DFT results

DFT (r2SCAN) predicts that a neutral W-on-Mo antisite in WMoSi4 [Cmmm] (36-atom cell) has a N(E) within ~0.4 eV of E$_{F}$ of 0.096 states/eV per atom. rigid-ion Morse (force field) gives cubic perovskite SrSnO$_{3}$ an atomic volume of 13.5 Å3/atom. Experiment gives SrSnO3 (Pnma) a volume of 13.07 Å³/atom (diffraction). DFT (PBEsol) gives a (100) film of TaAsP (about 12 Å thick (on the ordered crystal's own axes), with Si for the outermost As) a mean nearest-neighbor separation of 2.517 Å, a separation of the outermost nuclei along the surface normal of 10.31 Å and a substituent–host NN distance in the slab of 2.530 Å. DFT (PBE) gives the (010) facet of titanium niobium oxide (TiNbO$_{4}$) [#65] (t$_{film}$ = 13.6 Å) a specific surface energy of 0.42 J/m^2. DFT (r2SCAN) predicts that a neutral Tl vacancy in palladium thallium arsenide (Pd$_{5}$TlAs) [#123] (28-atom host supercell) has an average outward relaxation of the first-neighbor shell around the defect of -0.044 Å and a maximum host-atom displacement Δr$_{max}$ of 0.090 Å. DFT (PBEsol) predicts that the (001) facet of rock-salt VC (t$_{film}$ = 12.3 Å) has a specific surface energy of 1.49 J/m^2. Experimentally, VC (Fm-3m) has a mean surface energy of 1.35 J/m². PET-OMat-S (machine-learned potential) predicts that the (110) surface of FePt2Ni [Pmmm] (6.5 Å film) has a specific surface energy of 1.73 J/m^2. DFT (PBEsol) gives the (110) facet of Nb$_{2}$W$_{3}$ intermetallic [#12] (t$_{film}$ = 4.3 Å) a mean nearest-neighbor separation of 2.506 Å, a slab thickness between the outermost nuclei of 2.788 Å and a shortest interatomic distance d$_{min}$ of 2.486 Å. DFT (r2SCAN) predicts that In$_{6}$PAs$_{5}$ [#156] has a unit cell dimension a of 4.296 Å and a cell length c of 21.03 Å. DFT (PBE) predicts that Sn substituting for Bi in a sheet of BiSbTe3 (1 in 4) has a unit cell dimension a of 4.358 Å, a cell parameter along the b axis of 7.537 Å, a separation of the outermost nuclei along the surface normal of 7.524 Å, an average distance from the impurity site to the 6 nearest atoms of 3.122 Å and a change in the in-plane area per atom of -0.688 %. DFT-LDA predicts that the (010) facet of vanadium cobalt silicide (VCoSi) [#62] (t$_{film}$ = 7.0 Å) (remark: doubtful: it includes the strain energy of another functional's geometry) has a specific surface energy of 3.52 J/m^2. PBE+D3(BJ) predicts that PtSSe [#11] has an atomic volume of 18.6 Å3/atom.